* MgAlGaO4 (Imma, no. 74): HSE06 density ρ 4.442 g/cm^3, mean nearest-neighbor separation 1.934 angstrom, lattice constant a 5.762 angstrom, b-axis length 5.838 angstrom, c 8.223 angstrom, Al–neighbour distance averaged over the 6 closest atoms 1.927 angstrom
* Ta3Nb5Mo4 (I4/mmm, no. 139): r²SCAN density ρ 11.25 g/cm^3, mean nearest-neighbor separation 2.788 angstrom, lattice constant a 4.573 angstrom, c 19.64 angstrom, Ta–neighbour distance averaged over the 8 closest atoms 2.846 angstrom, Nb–neighbour distance averaged over the 8 closest atoms 2.814 angstrom
* NaCN (Pnma, no. 62): r²SCAN density ρ 1.030 g/cm^3, mean nearest-neighbor separation 1.587 angstrom, lattice constant a 9.862 angstrom, b-axis length 4.278 angstrom, c 7.493 angstrom, Na–neighbour distance averaged over the 4 closest atoms 2.454 angstrom; vs measured: NaCN (cubic, Fm-3m): density 1.596 g/cm³ (293 K)
* HfTiB4 (Immm, no. 71): r²SCAN density ρ 8.064 g/cm^3, mean nearest-neighbor separation 2.000 angstrom, lattice constant a 3.085 angstrom, b-axis length 5.339 angstrom, c 6.741 angstrom, average distance from the Ti site to its 12 nearest neighbors 2.449 angstrom
* Ga7P3Bi2Sb2 (R3m, no. 160): r²SCAN density ρ 5.702 g/cm^3, mean nearest-neighbor separation 2.494 angstrom, lattice constant a 4.176 angstrom, c 71.89 angstrom, average distance from the Ga site to its 4 nearest neighbors 2.565 angstrom
* MoNiSi2 (P4/nmm, no. 129): r²SCAN density ρ 6.770 g/cm^3, mean nearest-neighbor separation 2.391 angstrom, lattice constant a 3.481 angstrom, c 8.536 angstrom, average distance from the Mo site to its 12 nearest neighbors 2.718 angstrom
* LuHBrI (P63mc, no. 186): HSE06+D3 density ρ 6.693 g/cm^3, mean nearest-neighbor separation 2.585 angstrom, lattice constant a 3.828 angstrom, c 14.96 angstrom, average distance from the Lu site to its 3 nearest neighbors 2.211 angstrom
* MgTaNi2 (Fm-3m, no. 225): r²SCAN density ρ 9.733 g/cm^3, mean nearest-neighbor separation 2.615 angstrom, lattice constant a 6.038 angstrom, average distance from the Ni site to its 8 nearest neighbors 2.615 angstrom
* Sr3PtO4 (I4/mmm, no. 139): HSE06 (remark: doubtful: two programs disagree under PBEsol) density ρ 6.868 g/cm^3
* Sb2Ga2PAs3 (Pmm2, no. 25): r²SCAN density ρ 4.910 g/cm^3, mean nearest-neighbor separation 2.519 angstrom, lattice constant a 4.025 angstrom, b-axis length 4.102 angstrom, c 13.09 angstrom, average distance from the Sb site to its 4 nearest neighbors 2.781 angstrom
* Pt2In2B (Immm, no. 71): r²SCAN density ρ 12.52 g/cm^3, mean nearest-neighbor separation 2.459 angstrom, lattice constant a 3.523 angstrom, b-axis length 5.456 angstrom, c 8.706 angstrom, average distance from the Pt site to its 2 nearest neighbors 2.193 angstrom
* Zr2SSe3 (P-3m1, no. 164): r2SCAN+rVV10 density ρ 4.998 g/cm^3, mean nearest-neighbor separation 2.640 angstrom, lattice constant a 7.515 angstrom, c 6.132 angstrom, average distance from the Zr site to its 6 nearest neighbors 2.660 angstrom
* FeTl3 (P42/mnm, no. 136): r²SCAN density ρ 11.10 g/cm^3, mean nearest-neighbor separation 2.751 angstrom, lattice constant a 7.068 angstrom, c 8.009 angstrom, average first-shell bond length around the Tl site 2.872 angstrom
* MgZr3Cu2NiAl2 (Amm2, no. 38): r²SCAN density ρ 5.909 g/cm^3, mean nearest-neighbor separation 2.559 angstrom, lattice constant a 4.093 angstrom, b-axis length 11.22 angstrom, c 6.582 angstrom, average distance from the Cu site to its 9 nearest neighbors 2.740 angstrom
* BaMgSbF (P4/nmm): r²SCAN density ρ 4.820 g/cm^3, mean nearest-neighbor separation 2.777 angstrom, lattice constant a 4.604 angstrom, c 9.831 angstrom, average distance from the Sb site to its 4 nearest neighbors 2.878 angstrom; vs measured: a = 4.573, c = 9.818 Å (LaOAgS-type (1111) tetragonal, 293 K, powder XRD)
* MgLu2HfO6 (R3): PBEsol density ρ 8.743 g/cm^3, mean nearest-neighbor separation 2.078 angstrom, lattice constant a 5.456 angstrom, c 14.34 angstrom, average distance from the Lu site to its 6 nearest neighbors 2.231 angstrom
* TiMoSb (I4mm, no. 107): r²SCAN density ρ 8.435 g/cm^3, mean nearest-neighbor separation 2.813 angstrom, lattice constant a 3.453 angstrom, c 8.770 angstrom, average distance from the Mo site to its 10 nearest neighbors 2.854 angstrom
* CaIn3 (Fm-3m, no. 225): r²SCAN density ρ 5.956 g/cm^3, mean nearest-neighbor separation 3.265 angstrom, lattice constant a 7.541 angstrom, average distance from the In site to its 8 nearest neighbors 3.265 angstrom
* Zr4AuGe (I422, no. 97): r²SCAN density ρ 8.489 g/cm^3, mean nearest-neighbor separation 2.849 angstrom, lattice constant a 6.681 angstrom, c 5.561 angstrom, average distance from the Au site to its 10 nearest neighbors 2.863 angstrom
* SnTaNbS6 (Cm, no. 8): r²SCAN density ρ 4.437 g/cm^3, mean nearest-neighbor separation 2.365 angstrom, lattice constant a 11.95 angstrom, b-axis length 4.630 angstrom, c 8.750 angstrom, interaxial angle β in the conventional cell 115.2 °
* Mg3Ti2Ru (P4/mmm, no. 123): r²SCAN density ρ 4.040 g/cm^3, mean nearest-neighbor separation 2.846 angstrom, lattice constant a 3.103 angstrom, c 11.51 angstrom, average distance from the Ti site to its 13 nearest neighbors 2.925 angstrom
* NbSnSeTe3 (P3m1, no. 156): r2SCAN+rVV10 density ρ 6.658 g/cm^3, mean nearest-neighbor separation 2.855 angstrom, lattice constant a 3.655 angstrom, c 14.52 angstrom, average distance from the Sn site to its 6 nearest neighbors 3.027 angstrom
* Cs2SeBr6 (Fm-3m): r²SCAN density ρ 4.257 g/cm^3, mean nearest-neighbor separation 2.874 angstrom, lattice constant a 10.88 angstrom, average distance from the Se site to its 6 nearest neighbors 2.596 angstrom
* ScGa2N3 (Imm2, no. 44): r²SCAN density ρ 5.072 g/cm^3, mean nearest-neighbor separation 1.972 angstrom, lattice constant a 3.264 angstrom, b-axis length 9.848 angstrom, c 4.612 angstrom, average distance from the Ga site to its 4 nearest neighbors 1.963 angstrom